Computed values

DFT-PBEsol predicts that CsCl-type NiBe has a unit cell dimension a of 2.584 Å, a mass per unit volume of 6.519 g/cm³, an average nearest-neighbor distance ⟨dNN⟩ of 2.237 Å, a minimum first-shell distance around Be of 2.237 Å and a first-shell Be bond distance (max.) of 2.237 Å. Experiment gives NiBe (Pm-3m) a = 2.62 Å (CsCl type, 298 K) and a density of 6.252 g/cm³ (X-ray density). DFT-PBE gives WTiN2 (space group R-3m) (P = 4.5 GPa) a unit cell dimension a of 2.993 Å, a c-axis lattice parameter of 15.12 Å, a mass per unit volume of 11.03 g/cm³, an average nearest-neighbor distance ⟨dNN⟩ of 2.122 Å, a minimum first-shell distance around N of 2.105 Å and a first-shell N bond distance (max.) of 2.174 Å. DFT-PBEsol gives 2H-copper scandium oxide ((0001) plane strained biaxially by -1%) a unit cell dimension a of 3.167 Å, a c-axis lattice parameter of 11.37 Å, a mass per unit volume of 4.724 g/cm³, an average nearest-neighbor distance ⟨dNN⟩ of 1.887 Å, a minimum first-shell distance around Sc of 2.096 Å and a first-shell Sc bond distance (max.) of 2.096 Å. In experiments on unstrained CuScO2 (P63/mmc), a = 3.216, c = 11.409 Å (11 K, diffraction). DFT-PBE predicts that M'-yttrium orthotantalate (P = 10 GPa) has a unit cell dimension a of 5.075 Å, a unit-cell edge length b of 5.345 Å, a c-axis lattice parameter of 5.257 Å, a mass per unit volume of 7.823 g/cm³, an average nearest-neighbor distance ⟨dNN⟩ of 1.972 Å and a minimum first-shell distance around Ta of 1.873 Å. When YTaO4 (M' monoclinic, P2/c) is measured, the density is 7.55 g/cm³ (lightly doped phosphor). When YTaO4 (P2/c) is measured, a = 5.11, c = 5.292 Å (XRD, on the paper's own axes). DFT-PBEsol gives Ir2TlPb2 (space group P-3m1) (+2.4% uniaxial strain along [0001]) a unit cell dimension a of 4.651 Å, a c-axis lattice parameter of 5.719 Å, a mass per unit volume of 15.55 g/cm³, an average nearest-neighbor distance ⟨dNN⟩ of 2.842 Å, a minimum first-shell distance around Pb of 2.846 Å and a first-shell Pb bond distance (max.) of 3.320 Å. DFT-PBEsol gives Bi2O2Se (bismuth oxyselenide) (space group I4/mmm) a unit cell dimension a of 3.874 Å, a c-axis lattice parameter of 12.15 Å, a mass per unit volume of 9.635 g/cm³, an average nearest-neighbor distance ⟨dNN⟩ of 2.504 Å, a minimum first-shell distance around Se of 3.261 Å and a first-shell Se bond distance (max.) of 3.874 Å. Measurements on Bi2O2Se (I4/mmm) find a = 3.89 Å (body-centred tetragonal layered, X-ray diffraction). DFT-PBE predicts that ordered Si0.5Ge0.5C7 (space group Imm2) has a unit cell dimension a of 5.374 Å, a unit-cell edge length b of 5.455 Å, a c-axis lattice parameter of 7.763 Å, a mass per unit volume of 3.924 g/cm³, an average nearest-neighbor distance ⟨dNN⟩ of 1.600 Å and a minimum first-shell distance around C of 1.521 Å. DFT-PBE predicts that GaAlP2 (space group P3m1) (at 0.5 GPa) has a unit cell dimension a of 3.873 Å, a c-axis lattice parameter of 6.373 Å, a mass per unit volume of 3.182 g/cm³ and an average nearest-neighbor distance ⟨dNN⟩ of 2.375 Å. DFT-PBEsol gives ordered In0.5GaAl0.5O3 (space group R3) ((0001) plane strained biaxially by -3%) a unit cell dimension a of 4.926 Å, a c-axis lattice parameter of 13.97 Å, a mass per unit volume of 6.402 g/cm³, an average nearest-neighbor distance ⟨dNN⟩ of 1.907 Å, a minimum first-shell distance around O of 1.882 Å and a first-shell O bond distance (max.) of 2.241 Å. DFT-PBE predicts that ordered Hf0.25Ti0.75N (space group P4/mmm) has a unit cell dimension a of 3.075 Å, a c-axis lattice parameter of 8.658 Å, a mass per unit volume of 7.669 g/cm³, an average nearest-neighbor distance ⟨dNN⟩ of 2.106 Å, a minimum first-shell distance around Ti of 2.044 Å and a first-shell Ti bond distance (max.) of 2.285 Å. DFT-PBEsol gives tetrataenite (NiFe) (-2% [110] uniaxial strain) a unit cell dimension a of 2.456 Å, a c-axis lattice parameter of 3.553 Å, a mass per unit volume of 8.881 g/cm³, an average nearest-neighbor distance ⟨dNN⟩ of 2.456 Å, a minimum first-shell distance around Fe of 2.456 Å and a first-shell Fe bond distance (max.) of 2.503 Å. Experimentally, unstrained NiFe (tetrataenite, P4/mmm) has a density of 8.275 g/cm³ (calculated from cell). Experimentally, unstrained NiFe (tetrataenite, tetraauricupride type, P4/mmm) has a = 2.533, c = 3.582 Å (primitive tetragonal cell, Z=1). DFT-PBE gives ZnSiAsSb (space group R3m) (+1% biaxial strain in the (0001) plane) a unit cell dimension a of 4.213 Å, a c-axis lattice parameter of 20.30 Å, a mass per unit volume of 4.631 g/cm³, an average nearest-neighbor distance ⟨dNN⟩ of 2.532 Å, a minimum first-shell distance around As of 2.503 Å and a first-shell As bond distance (max.) of 2.581 Å. DFT-PBEsol gives Zn2HgBeTe4 (space group Pm) ((001) plane strained biaxially by +4.5%) a unit cell dimension a of 7.364 Å, a unit-cell edge length b of 4.460 Å, a c-axis lattice parameter of 7.181 Å, a mass per unit volume of 5.991 g/cm³, an average nearest-neighbor distance ⟨dNN⟩ of 2.597 Å and a minimum first-shell distance around Hg of 2.798 Å. DFT-r2SCAN gives GaCu2Ag (space group P4/mmm) ((001) plane strained biaxially by +2%) a unit cell dimension a of 3.016 Å, a c-axis lattice parameter of 6.077 Å, a mass per unit volume of 9.153 g/cm³, an average nearest-neighbor distance ⟨dNN⟩ of 2.579 Å, a minimum first-shell distance around Ga of 2.536 Å and a first-shell Ga bond distance (max.) of 2.536 Å. PBE+U predicts that VInRb2F6 (space group P-1) has a unit cell dimension a of 6.385 Å, a unit-cell edge length b of 6.391 Å and a c-axis lattice parameter of 6.548 Å. DFT (LDA) predicts that GaAuTe2 (space group P3m1) ((0001) plane strained biaxially by -1%) has a unit cell dimension a of 4.348 Å, a c-axis lattice parameter of 7.117 Å, a mass per unit volume of 7.437 g/cm³, an average nearest-neighbor distance ⟨dNN⟩ of 2.628 Å, a minimum first-shell distance around Te of 2.583 Å and a first-shell Te bond distance (max.) of 2.727 Å. DFT-PBEsol gives Sr6CN2Te (space group P4/mmm) a unit cell dimension a of 5.010 Å, a c-axis lattice parameter of 10.09 Å, a mass per unit volume of 4.546 g/cm³, an average nearest-neighbor distance ⟨dNN⟩ of 2.705 Å, a minimum first-shell distance around N of 2.508 Å and a first-shell N bond distance (max.) of 2.538 Å. PBE+U gives CrCuSr3O6 (space group C2/c) a unit cell dimension a of 9.375 Å, a unit-cell edge length b of 9.929 Å, a c-axis lattice parameter of 6.654 Å and a lattice angle β of the conventional cell of 93.30 deg. DFT-PBEsol gives LaAgW2O8 (silver lanthanum double tungstate) (space group C2/m) ((001) plane strained biaxially by -3%) a unit cell dimension a of 9.989 Å, a unit-cell edge length b of 10.80 Å, a c-axis lattice parameter of 7.347 Å, a mass per unit volume of 7.759 g/cm³, an average nearest-neighbor distance ⟨dNN⟩ of 1.927 Å and a minimum first-shell distance around O of 1.779 Å. PBE+D3(BJ) predicts that SnVS4 (space group C2/m) (+2.4% [001] uniaxial strain) has a unit cell dimension a of 12.38 Å, a unit-cell edge length b of 3.434 Å, a c-axis lattice parameter of 6.415 Å, a mass per unit volume of 4.202 g/cm³, an average nearest-neighbor distance ⟨dNN⟩ of 2.413 Å and a minimum first-shell distance around V of 2.374 Å. DFT-PBE gives VSiC2 (space group P-4m2) a unit cell dimension a of 3.130 Å, a c-axis lattice parameter of 4.565 Å, a mass per unit volume of 3.827 g/cm³ and an average nearest-neighbor distance ⟨dNN⟩ of 1.923 Å. PBE+D3(BJ) gives BiSbTe2 (space group P3m1) (+2.4% [1-100] uniaxial strain) a unit cell dimension a of 4.364 Å, a c-axis lattice parameter of 24.54 Å, a mass per unit volume of 7.325 g/cm³, an average nearest-neighbor distance ⟨dNN⟩ of 3.053 Å, a minimum first-shell distance around Bi of 2.995 Å and a first-shell Bi bond distance (max.) of 3.276 Å. DFT-PBE predicts that ordered Zr0.25Ti0.75O2 (space group C222) ((010) plane strained biaxially by +3%) has a unit cell dimension a of 5.606 Å, a unit-cell edge length b of 9.649 Å, a c-axis lattice parameter of 5.615 Å, a mass per unit volume of 3.967 g/cm³, an average nearest-neighbor distance ⟨dNN⟩ of 1.993 Å and a minimum first-shell distance around Zr of 2.100 Å. DFT-r2SCAN predicts that CuPt-type GaAs0.5Sb0.5 (+3% [0001] uniaxial strain) has a unit cell dimension a of 4.157 Å, a c-axis lattice parameter of 21.10 Å, a mass per unit volume of 5.302 g/cm³, an average nearest-neighbor distance ⟨dNN⟩ of 2.533 Å, a minimum first-shell distance around As of 2.496 Å and a first-shell As bond distance (max.) of 2.534 Å.